Computed values

According to GGA-PBEsol, tetragonal K2NbO6Sb (P4/mmm, #123) has a cell volume per atom of 12.6 A^3/atom.
At the r²SCAN level, trigonal CdTe3Zn2 (P3m1, #156) (+2% uniaxial deformation along [1-100]) shows a cell volume per atom of 31.0 A^3/atom.
At the MACE-MPA-0 (machine-learned potential) level, trigonal AlCdSi2Sr (P3m1, #156) shows a cell volume per atom of 24.4 A^3/atom.
At the MACE-MPA-0 (machine-learned potential) level, orthorhombic ordered In0.75Ga0.25As (Pmm2, #25) shows a cell volume per atom of 28.2 A^3/atom.
According to PBE+D3(BJ), trigonal ordered MoSe1.5Te0.5 (P3m1, #156) (+1.5% uniaxial deformation along [0001]) has a cell volume per atom of 21.0 A^3/atom.
According to AM05, trigonal KNaO4Se (P-3m1, #164) has a cell volume per atom of 15.9 A^3/atom.
According to GGA-PBEsol, Ge5Se4Te (C2/m) (at 1 GPa) has a cell volume per atom of 21.9 A^3/atom.
At the GFN1-xTB (tight binding) level, beta-silicon nitride (under biaxial strain of +2% in the (10-10) plane) shows a cell volume per atom of 11.6 A^3/atom. As measured, unstrained Si3N4 (P63/m) has a volume of 10.39 Å³/atom (150 K, diffraction).
According to LDA, corundum-type In2O3 (R-3c) has a cell volume per atom of 12.6 A^3/atom. When it is measured, the volume is 12.61 Å³/atom (diffraction).
At the GGA-PBE level, tetragonal cesium aluminum hydride (I-4m2, #119) (remark: doubtful) shows a cell volume per atom of 20.1 A^3/atom.
At the SevenNet-0 (machine-learned potential) level, tetragonal ordered Pt3Ge0.5Si0.5 (P4/mmm, #123) (at p = 1.5 GPa) shows a cell volume per atom of 15.2 A^3/atom.
At the GGA-PBEsol level, rhombohedral Co4NiSi10 (R-3m, #166) (under biaxial strain of +2% in the (0001) plane) shows a cell volume per atom of 12.9 A^3/atom.
At the GGA-PBEsol level, BaMoSe4 (I41/a) shows a cell volume per atom of 30.7 A^3/atom.
At the GGA-PBEsol level, monoclinic ordered Al0.5Ga1.5O3 (Cm, #8) (under biaxial strain of -1% in the (010) plane) shows a cell volume per atom of 10.1 A^3/atom.
According to SevenNet-0+D3(BJ) (machine-learned potential), β-cristobalite silica (I-42d, #122) (under biaxial strain of +0.5% in the (001) plane) has a cell volume per atom of 14.9 A^3/atom. As measured, unstrained SiO2 (P3221) has a volume of 12.56 Å³/atom (diffraction).
According to GGA-PBEsol, tetragonal niobium arsenide (I41md, #109) (under biaxial strain of +2% in the (110) plane) has a cell volume per atom of 17.7 A^3/atom. In the lab, unstrained NbAs (I41md) shows a volume of 17.39 Å³/atom (diffraction).
At the r2SCAN+rVV10 level, hexagonal ordered W0.5Mo0.5S2 (P-6m2, #187) (+3.6% uniaxial deformation along [0001]) shows a cell volume per atom of 18.7 A^3/atom.
According to PET-MAD-S 1.6 (machine-learned potential), rhombohedral AlN2Y (R-3m, #166) has a cell volume per atom of 11.4 A^3/atom.
At the GGA-PBEsol level, orthorhombic CrNbS4 (Cmmm, #65) (-2% uniaxial deformation along [001]) shows a cell volume per atom of 18.1 A^3/atom.
At the GGA-PBEsol level, tetragonal sodium antimonate (P4/mbm, #127) shows a cell volume per atom of 11.7 A^3/atom. As measured, NaSbO3 (R-3) has a volume of 12.92 Å³/atom (diffraction).
According to r2SCAN+SOC, tetragonal titanium dioxide (P42/nmc, #137) has a cell volume per atom of 9.8 A^3/atom. Experiment gives TiO2 (P42/mnm) a volume of 10.39 Å³/atom (diffraction).
According to r²SCAN, NaCl-type zinc selenide has a cell volume per atom of 18.8 A^3/atom. Experiment gives ZnSe (F-43m) a volume of 22.76 Å³/atom (diffraction).
At the MACE-MPA-0+D3(BJ) (machine-learned potential) level, monoclinic GaO3Sc (Cm, #8) shows a cell volume per atom of 11.4 A^3/atom.
At the SevenNet-l3i5+D3(BJ) (machine-learned potential) level, Nb2O5 (Pmmn) shows a cell volume per atom of 14.5 A^3/atom. As measured, Nb2O5 (C2/c) has a volume of 11.91 Å³/atom (diffraction).